Task: estimate the r²SCAN+D3(BJ) result for ordered W$_{0.25}$Mo$_{0.75}$Se$_{0.25}$Te$_{1.75}$ (Pm) (+2.4% biaxial strain in the (001) plane).
Answer: longest distance from Te to its first shell of neighbours 2.848 Å and strain normal to the (001) plane -3.101 %

Q: What does SevenNet-0 (machine-learned potential) give for Co1 Ge1 Si1 (F$\bar{4}$3m)?
A: The shear modulus (Hill average) is 17.58 GPa, the Young's modulus (Hill average) is 50.59 GPa, the elastic constant C11 is 160.7 GPa, the elastic constant C12 is 127.1 GPa, the elastic constant C44 is 18.14 GPa and the Poisson's ratio (Hill average) is 0.439.

Task: estimate the optB88-vdW result for As1 Ga3 P2 (P3m1) (+3.6% shear strain between [1-100] and [0001]).
Answer: calculated smallest direct gap 1.131 eV

Task: estimate the GW (G0W0@PBE) result for ordered GeS$_{0.5}$Te$_{0.5}$ (Cm).
Answer: calculated smallest direct gap 0.493 eV

Task: estimate the DFT (LDA) result for NbW3Se8 (P-6m2) (+3% biaxial strain in the (0001) plane).
Answer: density of states within about 0.4 eV of the Fermi level 0.229 states/eV per atom

Q: What does DFT-PBE give for theta-Ni$_2$Si?
A: The volume is 11 Å³ per atom.
Experiment gives Ni2Si (P63/mmc) a volume of 10.22 Å³/atom (diffraction).

Q: What does DFT-PBE give for CoCu (P63/mmc)?
A: The lowest optical phonon at the zone centre (negative if imaginary) is 82.42 cm⁻¹.

Task: estimate the MACE-MPA-0 (machine-learned potential) result for IrPt3Si4 (Pm) (-0.75% biaxial strain in the (001) plane).
Answer: volume 15 Å³ per atom

Task: estimate the DFT (r2SCAN) result for rock-salt SnSe (+1.6% biaxial strain in the (001) plane, other dimensions held).
Answer: energy relative to the unstrained cell 5.910 meV/atom and mean in-plane stress, positive in tension 2.128 GPa

Q: What does MACE-MPA-0 (machine-learned potential) give for ordered Cd$_{0.5}$Hg$_{0.5}$CaS$_2$ (P3m1)?
A: The formation energy is -1.1 eV per atom.

Task: estimate the WC result for SrPbZr2O6 (Pmm2).
Answer: calculated band gap 3.3 eV

Q: What does DFT-PBEsol give for Nb2 S5 (C2/m)?
A: The formation energy is -0.6 eV per atom.

Task: estimate the vdW-DF-cx result for NbZr3O8 (Pmmm) (remark: doubtful).
Answer: density of states within about 0.4 eV of the Fermi level 0.328 states/eV per atom

Q: What does PET-OMAD-S (machine-learned potential) give for ordered Ba$_{0.5}$Sr$_{0.5}$Al$_4$ (C2/m)?
A: The lowest optical phonon at the zone centre (negative if imaginary) is 67.28 cm⁻¹.

Q: What does SevenNet-0 (machine-learned potential) give for Cd6Se5Te (P3m1)?
A: The formation energy is -0.6 eV per atom.

Task: estimate the MACE-MPA-0 (machine-learned potential) result for VC (P-6m2) (+2% biaxial strain in the (0001) plane, other dimensions held).
Answer: energy relative to the unstrained cell 14.68 meV/atom and mean in-plane stress, positive in tension 12.17 GPa

Q: What does PBE+U give for F7 Na3 Ni2 (I4/mmm)?
A: The largest spin moment on one atom is 1.820 μB.

Q: What does DFT (LDA) give for zinc-blende CuCl (F-43m) (started as R3m) (remark: doubtful: it includes the strain energy of another functional's geometry)?
A: The energy relative to the wurtzite structure is -0.88 meV/atom.

Q: What does HSE06@PBE give for ordered Ga$_{0.5}$Al$_{0.5}$Sb (R3m)?
A: The calculated smallest direct gap is 0.889 eV.

Task: estimate the DFT (LDA) result for Ni1 Pt3 Si4 (Cmc2$_1$) (remark: doubtful: it includes the strain energy of another functional's geometry).
Answer: formation energy -0.7 eV per atom

Q: What does SevenNet-0+D3(BJ) (machine-learned potential) give for MgZnF4 (P-421m)?
A: The bulk modulus is 99 GPa.

Q: What does PET-MAD-S 1.6 (machine-learned potential) give for C1 Ge3 Si4 (P$\bar{4}$3m)?
A: The formation energy is 0.2 eV per atom.

Q: What does DFT-PBE give for N2 Na1 Ta1 (R$\bar{3}$m)?
A: The calculated smallest direct gap is 0.908 eV.

Task: estimate the DFT-PBE result for Co3 Si5 Tb2 (C2/c).
Answer: volume 15 Å³ per atom
When Co3 Si5 Tb2 (C2/c) is measured, the volume is 14.81 Å³/atom (diffraction).

Task: estimate the PET-OMat-S (machine-learned potential) result for spinel CdAl$_2$Se$_4$ (on the lattice of CdCr2Se4).
Answer: shear modulus (Hill average) 27.04 GPa, Young's modulus (Hill average) 71.95 GPa, elastic constant C11 87.52 GPa, elastic constant C12 62.36 GPa, elastic constant C44 44.85 GPa and Poisson's ratio (Hill average) 0.331

Q: What does DFT-PBEsol give for Cu2 Ga1 Mn1 Te4 (I$\bar{4}$) (+0.8% biaxial strain in the (001) plane)?
A: The lattice constant a is 5.986 Å, the lattice constant c is 11.85 Å, the density is 5.961 g/cm³, the mean distance to the nearest neighbour is 2.560 Å, the shortest distance from Ga to its first shell of neighbours is 2.643 Å and the longest distance from Ga to its first shell of neighbours is 2.643 Å.

Q: What does PET-OMat-S (machine-learned potential) give for ordered MnS$_{0.5}$Se$_{0.5}$ (R$\bar{3}$m)?
A: The volume is 18 Å³ per atom.

Q: What does GFN1-xTB (tight binding) give for an atomically thin sheet of Pt1 S1 Se1 (+2% biaxial strain in its plane)?
A: The calculated smallest direct gap is 1.232 eV.

Task: estimate the SevenNet-0 (machine-learned potential) result for Sr2RuSnO6 (I4/m) (+1.6% uniaxial strain along [001], other dimensions held).
Answer: energy relative to the unstrained cell 2.522 meV/atom and uniaxial stress, positive in tension 3.680 GPa

Q: What does rigid-ion Morse (force field) give for B4 MgO (+2.4% uniaxial strain along [0001]) (remark: without LO-TO splitting)?
A: The highest zone-center phonon is 612 cm⁻¹.
In experiments on unstrained MgO (rocksalt, Fm-3m), the highest zone-centre phonon is 396 cm⁻¹ (single crystal, 300 K, infrared spectroscopic ellipsometry).

Q: What does DFT-PBEsol give for La4 Lu1 O9 Y1 (Cm)?
A: The lattice constant a is 13.50 Å, the lattice constant b is 3.845 Å, the lattice constant c is 8.890 Å, the density is 7.130 g/cm³, the mean distance to the nearest neighbour is 2.296 Å and the β of the conventional cell is 103.4 °.

Q: What does DFT-PBEsol give for Ga1 La2 O6 Ti1 (P4/mmm)?
A: The formation energy is -3.0 eV per atom.